Within r2SCAN, BaHgS$_{2}$ (space group R$\bar{3}$m, no. 166) is found to have a hole eff. mass (directional harmonic avg.) of 0.844 mₑ, an elastic tensor component C$_{11}$ of 29.56 GPa, an elastic tensor component C$_{12}$ of 19.02 GPa, an elastic tensor component C$_{13}$ of 24.65 GPa and an elastic tensor component C$_{33}$ of 70.28 GPa. ScMnNi4In2 (space group R-3m) was studied in PBE, where its electronic DOS in a window of about ±0.2 eV centered on the Fermi energy equals 0.614 states/eV per atom, its spin polarisation in the vicinity of the Fermi level equals -22.05 % and its maximum local spin moment equals 3.607 μB. Fe2BiTiO6 (space group No. 146) ((0001) biaxial strain, ε = +1%) was studied in PBEsol, where its electronic DOS in a window of about ±0.2 eV centered on the Fermi energy equals 0.777 states/eV per atom, its maximum local spin moment equals 3.546 μB, its ΔE vs. the undeformed cell equals 1.656 meV per atom and its average in-plane normal stress (+ tensile, − compressive) equals 2.514 GPa. Within HSE06+D3(BJ), Cu3PS4 (space group Pm) is found to have a theoretical band gap of 0.0 eV. Within GW (G0W0 from PBE), zinc-blende CuCl (space group F-43m) (+4.5% uniaxial strain along [110]) is found to have a theoretical minimum direct band gap of 1.401 eV. When unstrained CuCl (F-43m) is measured, the band gap is 3.31 eV. In$_{2}$O$_{3}$ (space group R$\bar{3}$, no. 148) was studied in PBEsol, where its effective mass of electrons equals 0.18 mₑ. Experiment gives In2O3 (cubic, Ia-3) an electron mass of 0.3 m_e. Within revPBE, ordered HfS$_{1.75}$Se$_{0.25}$ (space group P3m1, no. 156) (-2.25% biaxial strain in the (0001) plane, other dimensions held) is found to have an effective mass of electrons of 0.42 mₑ. Si5C4Sn (space group R3m) was studied in PBEsol, where its formation energy per atom equals 0.8 eV per atom. Within MACE-MPA-0 (machine-learned potential), TiHfCN (space group P4/mmm, no. 123) (+1.5% biaxial strain in the (001) plane) is found to have a lowest ω$_{opt}$(Γ) (< 0 if imaginary) of 174.7 cm^-1. delta-TiH$_{2}$ (space group Fm$\bar{3}$m, no. 225) was studied in LDA (remark: doubtful: the cell is unstable against strain in DFT), where its elastic tensor component C$_{11}$ equals 139.7 GPa, its elastic tensor component C$_{12}$ equals 175.8 GPa and its elastic tensor component C$_{44}$ equals -13.09 GPa. w-BN (space group P6$_{3}$mc, no. 186) was studied in GW (G0W0 from PBE), where its theoretical minimum direct band gap equals 10.17 eV. When BN (hexagonal (layered), P63/mmc) is measured, the smallest direct gap is 6.42 eV (film, 300 K, photocurrent excitation spectroscopy). SnGeSi$_{10}$ (space group Cm, no. 8) (+1.5% shear strain between [001] and [010]) was studied in PET-OMat-S (machine-learned potential), where its ΔE vs. the undeformed cell equals 0.833 meV per atom and its τ$_{shear}$ equals 0.827 GPa.